Computed values

Compound, Symmetry, expt., Theory, Remark, Highest phonon wavenumber at q = 0 (without LO–TO splitting) [cm-1]
YCuOS, P4/nmm, -, r2SCAN+rVV10, without LO-TO splitting, 559
Ti₂O₃(C₂O₄), C2/m, -, r2SCAN+D4, without LO-TO splitting, 1692
CsNaLi3Cl5, Pm, -, r2SCAN, without LO-TO splitting, 402
AgYTe₂, P4̄2₁m, -, r2SCAN, without LO-TO splitting, 158
Hg₂Sb₃I, C2/c, -, r2SCAN+rVV10, without LO-TO splitting, 182
KTh₂N₃, Immm, -, PBEsol, without LO-TO splitting, 504
AlOI, Pmmn, -, r2SCAN+D4, without LO-TO splitting, 717
Ca2WO5, C2/c, -, r2SCAN, without LO-TO splitting, 878
Lu₂AsO₄(N₃), P1̄, -, r2SCAN+rVV10, without LO-TO splitting, 2239
Li2BaGeSe4, I-42m, -, r2SCAN, without LO-TO splitting, 305
K₂Lu₃O(PO₄)₃, P6₃/m, -, r2SCAN, without LO-TO splitting, 1150
3R-CuGaO₂, -, "highest zone-centre phonon 729 cm⁻¹ (rhombohedral delafossite, Raman spectroscopy)", HSE06, without LO-TO splitting, 729
CaAlSiN₃, Cc, -, r2SCAN, without LO-TO splitting, 925
LiScTe2, I41/amd, -, r2SCAN, without LO-TO splitting, 212
NbO2(ClO2), P21, -, r2SCAN+rVV10, without LO-TO splitting, 929
Ca₅Zr₃F₂₂, P2₁2₁2, -, r2SCAN, without LO-TO splitting, 589
CsHfF5, P4/m, -, r2SCAN+rVV10, without LO-TO splitting, 608
AcBiO₂Se, Amm2, -, r2SCAN, without LO-TO splitting, 557
K₂MgF₄, I4/mmm, -, r2SCAN+rVV10, without LO-TO splitting, 514
WO₂Cl₂, Fmm2, -, r2SCAN+D4, without LO-TO splitting, 796
CuZnP, F4̄3m, -, HSE06, without LO-TO splitting, 213
M-YNbO₄, -, "highest zone-centre phonon 832 cm⁻¹ (M fergusonite (monoclinic), Raman-active modes only, Raman spectroscopy)", r2SCAN, without LO-TO splitting, 811
SrTiN₂, P4/nmm, -, r2SCAN, without LO-TO splitting, 824
ZnICl, P3₁, -, r2SCAN+rVV10, without LO-TO splitting, 285
AcBiSb2O8, C2, -, r2SCAN, without LO-TO splitting, 691
RbTlSb₂Te₄, P2/m, -, r2SCAN+rVV10, without LO-TO splitting, 154
ordered K₀.₅Na₀.₅AlSe₂, P4/mcc, -, r2SCAN+rVV10, without LO-TO splitting, 436
Li2SiF6, Immm, -, r2SCAN+rVV10, without LO-TO splitting, 768
K₃Be₂F₇, P2₁/c, -, r2SCAN+rVV10, without LO-TO splitting, 956
BaCu2S2, I4/mmm, -, r2SCAN+rVV10, without LO-TO splitting, 303
orthorhombic CaGeO₃ perovskite, -, -, r2SCAN, without LO-TO splitting, 793
ordered Mg₀.₇₅Zn₀.₂₅Te, I4̄2m, -, r2SCAN, without LO-TO splitting, 274